First-principles data

MnPd2Al4 (R-3m) by DFT (PBEsol) → mean atomic volume 15 Å3/atom
BiSb3P4Se4 (No. 1) by rVV10 → bulk modulus K 21 GPa
Ti2NbVSi4 (No. 47), -4.5% equibiaxial strain in (010) by DFT-LDA → DOS near E_F (about ±0.2 eV) 0.452 states/eV per atom
CoPtIr2Ge2Si6 (Pm), -3% biaxial strain in the (001) plane by DFT (PBEsol) → mean atomic volume 15 Å3/atom
Te (No. 76) by rev-vdW-DF2 → mean atomic volume 33 Å3/atom [observed: Te (P3121): volume = 33.94 Å³/atom (diffraction)]
HfZr3S3Se5 (No. 8), at 2 gigapascals by r²SCAN+D3(BJ) → mean atomic volume 23 Å3/atom
WPt2Co (No. 63), keeping the WRh2Co lattice by r2SCAN meta-GGA → DOS near E_F (about ±0.2 eV) 0.823 states/eV per atom, degree of spin polarisation around E_F -10.43 %, largest atomic spin magnetic moment 1.215 μB
Y3GaAl3P7 (No. 160) by r2SCAN meta-GGA → calculated direct band gap 1.690 eV
MgCdZn2S4 (No. 160), -0.75% equibiaxial strain in (0001) by DFT (PBEsol) → mean atomic volume 21 Å3/atom
VN4 (No. 2) by HSE06 hybrid DFT (remark: not the ground state; doubtful) → E_f 0.1 eV per atom
MgYPd (No. 194) by MS1 → DOS near E_F (about ±0.2 eV) 0.762 states/eV per atom, energy relative to the P-62m phase 102.2 meV/atom
Pd8Ni3Pt (No. 1) by optPBE-vdW → DOS near E_F (about ±0.4 eV) 1.605 states/eV per atom, degree of spin polarisation around E_F -40.54 %, largest atomic spin magnetic moment 0.882 μB
Y4N2STeSe (No. 2), P-1 ordering, 80% unlike pairs by DFT-LDA (remark: doubtful: it includes the strain energy of another functional's geometry) → E_f -2.0 eV per atom
Sr2UCdO6 (Fm-3m) by r2SCAN meta-GGA → lowest optical-branch frequency at the BZ center (negative for an imaginary mode) -204.3 cm-1
NbCrW4CN5 (No. 6) by DFT (PBEsol) → DOS near E_F (about ±0.4 eV) 0.397 states/eV per atom, degree of spin polarisation around E_F 22.22 %, largest atomic spin magnetic moment 1.793 μB
CaBi2SiO6 (R3) by SCAN (remark: doubtful: it includes the strain energy of another functional's geometry) → E_f -2.1 eV per atom
Ag6In2SnSb (No. 187) by SevenNet-0 (machine-learned potential) → Voigt–Reuss–Hill shear modulus 4.77 GPa, Hill Young's modulus E_H 13.97 GPa, C11 78.96 GPa, C12 77.00 GPa, C13 43.72 GPa, C33 96.11 GPa
Ru2AgNiAl4 (P4mm) by r2SCAN meta-GGA → DOS near E_F (about ±0.2 eV) 0.439 states/eV per atom, Voigt–Reuss–Hill shear modulus 85.94 GPa, Hill Young's modulus E_H 219.0 GPa, C11 284.1 GPa, C12 107.0 GPa, C13 121.4 GPa
GaAl4Sb2As3 (No. 119) by MACE-MPA-0 (machine-learned potential) → lowest optical-branch frequency at the BZ center (negative for an imaginary mode) 53.22 cm-1
Ag2ZnSiSSe3 (No. 8), ε_biax = +2.4% in the (001) plane, all other strains zero by r2SCAN meta-GGA → conduction-band effective mass 0.15 m₀
VCuZn2 (No. 123) by N12 (remark: not the ground state) → isotropic aggregate V_P 4.920 km/s, transverse wave speed c_T in a polycrystalline solid 2.671 km/s, Debye temperature from elastic constants 375.2 K
Lu3PBi2 (P-3m1), -1.5% biaxial strain in the (0001) plane by revTPSS → DOS near E_F (about ±0.2 eV) 0.242 states/eV per atom
HgZn4Te5 (No. 160) by PBE0 → calculated bandgap 1.9 eV
RbCeTe2 (No. 166) by r2SCAN meta-GGA → largest atomic spin magnetic moment 1.019 μB